crystal & symmetry & functional & result & experiment \\
\hline
ordered Sn$_{0.75}$Ge$_{0.25}$S$_2$ & P1, no. 1 & r²SCAN & theoretical density 3.468 g/cc; mean nearest-neighbour distance 2.328 Å; a-axis length 6.227 Å; lattice parameter b 6.371 Å; length of lattice vector c 8.271 Å; mean Sn–neighbor distance (4 nearest neighbors) 2.413 Å & - \\
MgO$_6$Ta$_2$ & C2/m, no. 12 & PBEsol & volume per atom 12.3 Å^3/atom & MgO6Ta2 (P42/mnm): volume = 11.38 Å³/atom (diffraction) \\